First-principles data

SCAN0 gives SnZn3SSe3 [Pmm2, orthorhombic] a computed min. direct gap of 2.451 eV.
r²SCAN gives SnGe2C [R3m, rhombohedral] (ε_biax = -2% in the (0001) plane) an a-axis lattice constant of 3.705 Å, a c lattice constant of 18.89 Å, a crystal density of 6.121 g cm⁻³, a mean nearest-neighbour distance of 2.147 Å, a shortest Ge nearest-neighbour distance of 1.995 Å and a first-shell Ge bond distance (max.) of 2.634 Å.
Experiment gives unstrained YN (Fm-3m) a band gap of 1.5 eV. QSGW gives B1 YN (-3% strain applied along the [001] axis) a computed band-gap energy of 1.13 eV.
PET-OMAD-S (machine-learned potential) predicts that Pb2MgSnTe4 [P2/m, monoclinic] has a heat of formation of -0.45 eV per atom.
In the lab, Cd0.25Zn0.75O (alloy, P63mc) shows a band gap of 2.46 eV (film, near-band-edge luminescence). GGA-PBEsol gives ordered Cd0.25Zn0.75O [R3m, rhombohedral] (remark: doubtful: the gap is so narrow that the bands may be crossed or inverted) a computed band-gap energy of 0.09 eV.
GGA-PBEsol predicts that Rb3NaAuICl2 [Pm, monoclinic] has a Debye temperature (elastic) of 131.7 K.
r²SCAN predicts that InAl2P2N [P3m1] (remark: without LO-TO splitting) has a highest Γ-point phonon frequency of 695 cm^-1.
GGA-PBEsol predicts that Ca4YScSe6 [C2/m, monoclinic] has a near-Fermi-level density of states (DOS, window half-width ≈ 0.4 eV) of 0.357 states/eV per atom, a GH of 40.81 GPa, an isotropic Young's modulus in the Voigt–Reuss–Hill (VRH) scheme of 100.5 GPa, a highest Γ-point phonon frequency of the simulation cell of 233.8 cm^-1, an excess enthalpy over a mechanical mixture of Immm Ca2ScSe3 and Immm Ca2YSe3 of 0.757 meV per atom and a Poisson's ratio (Voigt–Reuss–Hill average) of 0.232.
MACE-MPA-0 (machine-learned potential) gives Cu2CdGeSeTe3 [Cm, monoclinic] (ε_biax = -0.75% in the (001) plane) a mean atomic volume of 28.2 Å³ per atom.
PET-OMAD-S (machine-learned potential) gives BaMgO2 [Cmcm] a Debye temperature (elastic) of 361.7 K.
vdW-DF2 gives SrSnTeO6 [P312, trigonal] a c13 of 45.37 GPa, a c33 of 90.85 GPa, a c44 of 39.03 GPa, a Poisson's ratio (Voigt–Reuss–Hill average) of 0.282, a polycrystalline P-wave velocity of 5.284 km/s and a transverse wave speed cT in a polycrystalline solid of 2.911 km/s.
HSE gives ordered Mg0.5Cd0.25Zn0.25S [Cm, monoclinic] an electron effective mass m* of 0.23 mₑ.
LDA gives ordered In1.5Al0.5Te3 [R3, rhombohedral] (remark: without LO-TO splitting) a highest Γ-point phonon frequency of 232 cm^-1.
Experiment gives Li2Te (Fm-3m) a volume of 22.93 Å³/atom (diffraction). GGA-PBEsol gives antifluorite Li2Te [Fm-3m, cubic] a mean atomic volume of 22.3 Å³ per atom.
PET-MAD-S 1.6 (machine-learned potential) gives ordered Sr0.5Ca1.5Li [P4mm, tetragonal] (remark: without LO-TO splitting) a highest Γ-point phonon frequency of 255 cm^-1.
r²SCAN gives TlSeS [P21/c, monoclinic] an electron effective mass m* of 0.69 mₑ.
GGA-PBEsol gives Mg2Sc2Cu3 [R-3m, rhombohedral] a mean atomic volume of 17.4 Å³ per atom.
In experiments on Nb2O5 (B, C2/c), the refractive index is 2.64 (at 632.8 nm). HSE06+BSE gives Nb2O5 [Pmmn, orthorhombic] a binding energy E_bind of the lowest momentum-direct exciton of 0.959 eV and a real part of the complex refractive index at 589 nm with excitonic effects of 2.255.
HSE predicts that Cr6AlGe [Pm-3, cubic] (remark: doubtful: the reference from which the result counts may be unsound) has a heat of formation of 0.72 eV per atom.
r²SCAN gives Al2HfO5 [C2/c, monoclinic] a hole effective mass mh* harmonically averaged over directions of 1.287 mₑ.
HSE predicts that TiCoGe [P-62m, hexagonal] (ε_biax = +3.6% in the (0001) plane) has a computed band-gap energy of 0.00 eV.
PET-MAD-S 1.6 (machine-learned potential) gives RbZnSb [P-6m2, hexagonal] a GH of 19.30 GPa, an isotropic Young's modulus in the Voigt–Reuss–Hill (VRH) scheme of 46.75 GPa, a c11 of 78.61 GPa, a c12 of 20.28 GPa, a c13 of 7.50 GPa and a c33 of 36.39 GPa.
LDA gives Au2CdSiTe4 [I-42m, tetragonal] a computed band-gap energy of 0.00 eV.
r²SCAN gives TaIrSi [F-43m, cubic] a computed min. direct gap of 1.757 eV.
r²SCAN predicts that MgY3C [Pm-3m, cubic] has a heat of formation of -0.34 eV per atom.
GGA-PBEsol predicts that Cs4ZnP2 [R-3m] (-1.6% biaxial strain in the (0001) plane) (remark: without LO-TO splitting) has a highest Γ-point phonon frequency of 409 cm^-1.
MACE-MPA-0 (machine-learned potential) gives TiRu3C [Pm-3m] (remark: without LO-TO splitting) a highest Γ-point phonon frequency of 495 cm^-1.
LDA gives 10H-ZnS ((0001) in-plane biaxial strain of -2.4%, no out-of-plane cell relaxation) a strain energy Es of 14.64 meV per atom and a half-trace of the in-plane stress tensor (compression negative) of -5.514 GPa.
r2SCAN+D3(BJ)-ATM gives Al4CO4 [Cmc21, orthorhombic] (remark: without LO-TO splitting) a highest Γ-point phonon frequency of 925 cm^-1.
rVV10 predicts that ordered NaGaS1.5Se0.5 [R3m, rhombohedral] has a mean atomic volume of 26.5 Å³ per atom.
GGA-PBEsol predicts that W5Ti3 [P-4m2, tetragonal] has a GH of 85.03 GPa, an isotropic Young's modulus in the Voigt–Reuss–Hill (VRH) scheme of 227.6 GPa, a c11 of 418.9 GPa, a c12 of 160.1 GPa, a c13 of 143.1 GPa and a c33 of 385.9 GPa.
r2SCAN+D3(BJ) gives cubic NO2 [Im-3] a lowest zone-center optical phonon frequency (negative if imaginary) of 60.92 cm^-1.